## (C16H17ONSe)(C16H17O2N) (P1)
r²SCAN+D4 results
elastic shear modulus: 5 GPa
E-modulus: 14 GPa

## Sn4HfMg4GeF30 (P1)
r²SCAN results
volumetric mass density: 4.17 g/cm^3
energy relative to competing phases: 32 meV per atom
cohesive energy per atom: 4.60 eV atom⁻¹

## Pd4LaBaGe2Si2 (P4/mmm)
r²SCAN results
volume per atom: 20 A^3/atom

## MgCa3Ba4Na2B6N12 (Cm)
HSE results
computed Eg^SOC: 3.48 eV

## NaSi3BO8 (P-1)
r²SCAN+rVV10 results
bulk modulus B0: 78 GPa
experiment: bulk modulus = 69.8 GPa (triclinic feldspar, B ordered in T1o, single crystal, 300 K, high-pressure single-crystal X-ray diffraction)

## In8Ga6AlMoF32 (C2/m)
r²SCAN results
computed band-gap energy: 2.1 eV

## Ta2WC3 (Pnma), (102) surface
r²SCAN results
surface energy per unit area: 2.9 J/m2

## VLi4Na2SbS8 (P-42m)
r²SCAN+rVV10 results
total magnetic moment per atom: 0.0 Bohr magnetons per atom

## β-zirconium monosilicide(101) (Cmcm)
r²SCAN results
electron work function: 4.1 eV

## NiCrO4 (nickel chromate) (Cmcm), (011) surface
r²SCAN results
surface energy per unit area: 0.6 J/m2

## GaInMgTe4 (I-4)
r²SCAN+rVV10 results
volume per atom: 33 A^3/atom

## Ti2SnO6 (C2/c), interstitial H
the study of a defect in HSE06 (with r²SCAN's lattice and size correction) results
EC − ED (HSE06): 0.43 eV
min(ET − EV, EC − ET) for the deepest defect level in HSE06: 0.43 eV
E_f(H_i⁺, EF = E_VBM) from HSE06 referenced to H2(g): -2.45 eV